Computed values

Q: What does DFT (r2SCAN) give for AgPt$_{5}$ (P4/mmm)?
A: The average volume per atom is 15.6 Å^3/atom.

Task: estimate the GFN1-xTB (tight binding) result for WSSe (P3m1) (P3m1 ordered phase, 20% dissimilar pairs) (remark: doubtful: it relaxed to a cell whose proportions differ from the given one's by over 8%).
Answer: average volume per atom 17.8 Å^3/atom

Task: estimate the vdW-DF3-opt2 result for PtP$_{2}$O$_{2}$ (R$\bar{3}$m).
Answer: average volume per atom 15.5 Å^3/atom

In the lab, ScCl3 (R-3) at ambient pressure shows a volume of 26.11 Å³/atom (293 K, diffraction).
Q: What does rev-vdW-DF2 give for ScCl$_{3}$ (C2/m) (P = 2 GPa)?
A: The average volume per atom is 23.0 Å^3/atom.

Q: What does hybrid DFT (HSE06) give for Co$_{2}$IrW$_{2}$Si$_{4}$ (P3m1)?
A: The average volume per atom is 14.4 Å^3/atom.

Task: estimate the vdW-DF-cx result for InK$_{2}$H$_{5}$ (P4/mmm).
Answer: average volume per atom 17.7 Å^3/atom

Task: estimate the rev-vdW-DF2 result for Al$_{5}$GaN$_{5}$Sb (P3m1).
Answer: average volume per atom 13.3 Å^3/atom

Q: What does DFT (r2SCAN) give for Y$_{5}$SiS$_{4}$ (I4/m)?
A: The average volume per atom is 22.0 Å^3/atom.

Q: What does DFT (PBEsol) give for IrV$_{5}$ (Cmmm) (P = 6 GPa)?
A: The average volume per atom is 12.7 Å^3/atom.

Task: estimate the PET-OMat-S+D3(BJ) (machine-learned potential) result for Cd2Zn2SeTe3 (Fmm2) (Fmm2 order).
Answer: average volume per atom 29.8 Å^3/atom

Q: What does DFT (PBEsol) give for Tl$_{2}$Zn$_{4}$NbTa (P4/mmm) ((110) in-plane biaxial strain of -1%)?
A: The average volume per atom is 16.5 Å^3/atom.

Experimentally, Co2N (Pnnm) has a volume of 9.52 Å³/atom (diffraction).
Task: estimate the DFT (PBEsol) result for Co2N (Pbcn).
Answer: average volume per atom 8.7 Å^3/atom

Task: estimate the SevenNet-l3i5 (machine-learned potential) result for Al$_{3}$Co$_{4}$Ti$_{2}$ (P$\bar{3}$m1).
Answer: average volume per atom 12.7 Å^3/atom

Experimentally, WNiO4 (P2/c) has a volume of 10.65 Å³/atom (diffraction).
Q: What does PBEsol+U give for wolframite WNiO$_{4}$ (moments aligned in the same direction) (remark: doubtful: the cell isn't fully relaxed)?
A: The average volume per atom is 10.5 Å^3/atom.

Task: estimate the DFT (r2SCAN) result for ordered Zr$_{0.75}$Ti$_{0.25}$Se$_{2}$ (Cmmm) (+3% uniaxial strain parallel to [010]).
Answer: average volume per atom 26.3 Å^3/atom

Measurements on C6H6O4 (P21) at ambient pressure find a volume of 9.73 Å³/atom (173 K, diffraction).
Q: What does HSE06+D3 give for C$_{6}$H$_{6}$O$_{4}$ (P2$_{1}$) (P = 1 GPa)?
A: The average volume per atom is 8.9 Å^3/atom.